When KRbSn$_2$O$_3$ in R$\bar{3}$m is calculated with DFT-LDA, the lattice parameter a is 5.948 Å, the unit cell dimension c is 14.27 Å, the volumetric mass density is 4.673 g/cc and the ⟨d$_{NN}$⟩ is 2.293 Å.

When rock-salt CrN in Fm-3m is calculated with DFT (PBEsol) (remark: not the ground state), the density of states within about 0.2 eV of the Fermi energy is 1.243 states/eV per atom, the mean carrier speed at the Fermi energy is 2.419 10⁵ m/s, the spin polarisation in the vicinity of the Fermi level is 57.30 %, the G$_H$ is 98.47 GPa, the polycrystalline Young's modulus (Hill) is 255.6 GPa and the C11 is 441.3 GPa. As measured, it has a Young's modulus of 400 GPa (298 K). As measured, CrN (Fm-3m) has a C11 of 540 GPa (film, X-ray diffraction strain analysis of a polycrystalline coating).

We ran r2SCAN meta-GGA on Ti4W3IrSi8 in Pm and found that its density of states within about 0.4 eV of the Fermi energy is 0.607 states/eV per atom.

When zirconium titanate in P4/mmm is calculated with GW (G0W0 from PBE), the calculated smallest direct gap is 2.726 eV. When ZrTiO4 (alloy, Pbcn) is measured, the band gap is 3.65 eV (diffuse reflectance at room temperature).

When ScSb$_2$S$_4$I in P4/mmm is calculated with DFT (PBEsol), the density of states within about 0.2 eV of the Fermi energy is 0.216 states/eV per atom.

When lithium orthothiophosphate in I$\bar{4}$2m (+2% uniaxial strain parallel to [110]) is calculated with GW (G0W0 from PBE), the calculated bandgap is 4.5 eV.

When indium(III) sulfide in R$\bar{3}$c (+0.8% isotropic strain within the (0001) plane) is calculated with PBE0, the calculated bandgap is 1.8 eV. In the lab, unstrained In2S3 (I41/amd) shows a band gap of 2.1 eV.

We ran PET-OMat-S (machine-learned potential) on BST50 in Amm2 (+4.5% isotropic strain within the (001) plane) and found that its atomic volume is 14 Å³/atom.

We ran r2SCAN meta-GGA on InAl$_2$P$_3$ in Pmm2 (+1% uniaxial strain parallel to [010]) and found that its lattice parameter a is 3.963 Å, its cell parameter along the b axis is 12.03 Å, its unit cell dimension c is 5.579 Å, its volumetric mass density is 3.267 g/cc, its ⟨d$_{NN}$⟩ is 2.402 Å and its minimum distance from P to its nearest neighbors is 2.367 Å.

When TiNbO$_4$ in P2$_1$ is calculated with MACE-MPA-0 (machine-learned potential), the B$_0$ is 194 GPa.

When Pt3Bi2 in P-3m1 is calculated with DFT (PBEsol), the density of states within about 0.2 eV of the Fermi energy is 0.563 states/eV per atom.

We ran DFT (PBE) on carbon dioxide in Cc and found that its average of the 4 shortest interatomic distances from the C site is 1.403 Å.

We ran PET-MAD-S 1.6 (machine-learned potential) on TaNb$_4$P$_5$ in P$\bar{6}$m2 (+2% (0001) biaxial strain, out-of-plane dimension fixed) and found that its strain energy is 13.99 meV/atom and its mean in-plane normal stress in the tension-positive convention is 6.822 GPa.

When W7Mo in P-4m2 (+0.8% uniaxial strain along [001]) is calculated with DFT (PBEsol), the calculated bandgap is 0.0 eV.

We ran DFT (PBEsol) on cubic zirconium dioxide in Fm$\bar{3}$m and found that its atomic volume is 11 Å³/atom. Measurements on ZrO2 (Fm-3m) find a volume of 10.99 Å³/atom (diffraction).

When RuCoPtIr in P4mm (at the lattice parameters of RuCoPtNi) is calculated with DFT (PBEsol), the ⟨d$_{NN}$⟩ is 2.518 Å and the average of the 12 shortest interatomic distances from the Ir site is 2.641 Å.